rVV10 run on AgCaSeCl [#166] finished: ΔHf = -1.5 eV atom⁻¹
HSEsol+SOC run on InMgZr₂ [#65] finished: electronic density of states near the Fermi level (within about 0.2 eV) = 0.566 states/eV per atom, avg. Fermi velocity vF = 4.313 10⁵ m/s
LDA run on SO₂ [#41] finished: mean atomic volume = 15 Å³ per atom; vs lab value: volume 18.45 Å³/atom (143 K, diffraction)
PBEsol run on SnPdAu [#216], on the lattice of AuInSn finished: calculated band-gap energy = 0.0 eV
PBEsol run on CuAu₂ [#129] finished: mean atomic volume = 15 Å³ per atom
PBEsol run on Al₂CO [#115] (remark: without LO-TO splitting) finished: highest phonon wavenumber at q = 0 (without LO–TO splitting) = 798 cm-1
r2SCAN run on GaAl3N4 [Amm2], -0.5% biaxial strain in the (001) plane finished: energy difference ΔE with respect to the unstrained lattice = 0.550 meV atom⁻¹, average in-plane normal stress (+ tensile, − compressive) = -1.501 GPa
PBEsol run on CaYIr4 [F-43m], +1% biaxial strain in the (001) plane finished: calculated density = 14.08 g/cc, mean nearest-neighbour distance = 2.790 Å, shortest center-to-vertex distance in the Ca coordination polyhedron = 3.080 Å, longest Ca bond length in the first coordination shell = 3.252 Å, strain perpendicular to the (001) plane = -1.101 %
LDA+SOC run on Ag₂TeF₆ [#148] finished: calculated Eg^dir = 2.634 eV
LDA run on Mg2YFe2 [I4/mmm] finished: ΔHf = 0.2 eV atom⁻¹
PBEsol run on PbSi₂CGe₂ [#8] (remark: doubtful: it relaxed to a cell whose proportions differ from the given one's by over 8%) finished: electronic density of states near the Fermi level (within about 0.4 eV) = 0.079 states/eV per atom
optB88-vdW run on Cs2PoI6 [I4/m] finished: mean atomic volume = 46 Å³ per atom; vs lab value: Cs2PoI6 (Fm-3m): volume 45.52 Å³/atom (diffraction)
r2SCAN+D3(BJ)-ATM run on TaNaKRbSe₄ [#82] finished: mean atomic volume = 34 Å³ per atom
r2SCAN run on LaBrClI [#6] finished: frequency of the lowest Γ-point optical mode (negative values denote imaginary frequencies) = 60.27 cm-1
PBEsol run on TiSc₂N₃ [#139] finished: bulk modulus K = 237 GPa
PET-OMat-S (machine-learned potential) run on In4GaAsSb4 [Imm2], at 3 GPa finished: mean atomic volume = 32 Å³ per atom